Simulation summary

DFT-r2SCAN predicts that the (100) surface of Cr3RhN (Pm-3m) has a surface energy σ of 1.86 J m-2.
r2SCAN+rVV10 gives monoclinic bismuth indium sulfide BiInS3 (P21/m) an acceptor ionisation energy in the hydrogen-like model of 14.7 meV, an effective Bohr radius of a hydrogenic acceptor of 15.2 Å, a hydrogenic donor binding energy of 5.3 meV, an effective donor Bohr radius aD of 42.7 Å and a static dielectric constant for point-charge screening of 32.1.
r2SCAN+rVV10 gives a (10-11)-oriented hexagonal vanadium aluminum nitride V2AlN surface (P63/mmc) a surface energy σ of 2.33 J m-2.
r2SCAN+U gives monoclinic WFeNdNaO6 (P21) a V/N of 12.1 Å³ per atom.
DFT-r2SCAN predicts that monoclinic hafnium nickel germanide Hf4NiGe4 (C2/m) has a formation energy per atom of -0.71 eV/atom.
r2SCAN+rVV10 gives KLiTe2 (Pnma) a net spin moment of 0.00 μ_B/atom.
r2SCANh gives HgZn15Ge16O48 (R3) a formation energy per atom of -1.73 eV/atom.
As measured, NaBC4N4 (Fd-3m) has a density of 1.15 g/cm³ (cubic, single crystal, calculated from X-ray cell). DFT-HSE06 predicts that cubic NaBC4N4 (Fd-3m) has a calculated smallest direct gap of 8.27 eV, a ρ of 1.11 g/cc and an energy above the lowest-energy combination of other phases of 427 meV/atom.
r2SCAN+rVV10 predicts that Y4CuTe3 (Cmmm) has a net spin moment of 0.00 μ_B/atom.
DFT-r2SCAN gives triclinic zinc beryllium rhodium sulfide Zn7Be8RhS16 (P1) a formation energy per atom of -0.97 eV/atom.
Experiment gives InAgSe2 (I-42d) a band gap of 1.2 eV. HSE06+D3 gives chalcopyrite InAgSe2 a calculated band gap Eg of 1.00 eV.
r2SCAN+U+rVV10 predicts that cubic TiNi4GeO8 (F-43m) has a ρ of 5.66 g/cc and an energy above the lowest-energy combination of other phases of 6 meV/atom.
DFT-r2SCAN gives a (001)-oriented orthorhombic copper scandium sulfide CuScS2 surface (Pnma) a surface energy σ of 0.58 J m-2.
DFT-r2SCAN predicts that the (101) surface of ScRuSi (Pnma) has a work function φ of 3.49 eV.
DFT-r2SCAN gives a (103)-oriented surface of tetragonal BaCu9Sn4 intermetallic (I4/mcm) a surface energy σ of 1.02 J m-2.
When GaZn2CuS4 (I-42m) is measured, the volume is 19.03 Å³/atom (299 K, diffraction). r2SCAN+rVV10 gives stannite-type GaZn2CuS4 a V/N of 18.9 Å³ per atom.
DFT-r2SCAN predicts that orthorhombic strontium magnesium fluoride SrMgF4 (Cmc21) has a formation energy per atom of -4.02 eV/atom.
DFT-r2SCAN gives orthorhombic hafnium gallium antimonide Hf10Ga3Sb3 (Fmm2) a ρ of 12.09 g/cc, an energy above the lowest-energy combination of other phases of 1 meV/atom, an energy of cohesion of 5.57 eV/atom and an electronic density of states at the Fermi level N(EF) of 0.51 per eV per atom.
DFT-r2SCAN gives a (100)-oriented orthorhombic scandium germanide Sc5Ge4 surface (Pnma) a surface energy σ of 1.37 J m-2.
DFT-r2SCAN predicts that the (0001) surface of Bi2Sn2S5 (P-3m1) (remark: on (0001), nearest to Bi and S) has an energy barrier for dissociating gaseous H2 on the surface (r²SCAN) of 1.628 eV, a r2SCAN dissociative adsorption energy of H2 (adjacent fragments) of 1.31 eV and a transition-state (TS) energy for H2 splitting at the r2SCAN level of 1.63 eV.
r2SCANh predicts that monoclinic NaCu11P4O16 (Cm) has a net spin moment of 0.00 μ_B/atom.
HSEsol predicts that monoclinic CdMg15Te8S8 (C2) has a net spin moment of 0.00 μ_B/atom.
DFT-HSE06 gives orthorhombic copper gallium telluride Cu3GaTe4 (Pmn21) a calculated band gap Eg of 0.00 eV.
DFT-r2SCAN gives orthorhombic barium vanadium oxide BaV3O6 (Immm) a formation energy per atom of -2.60 eV/atom.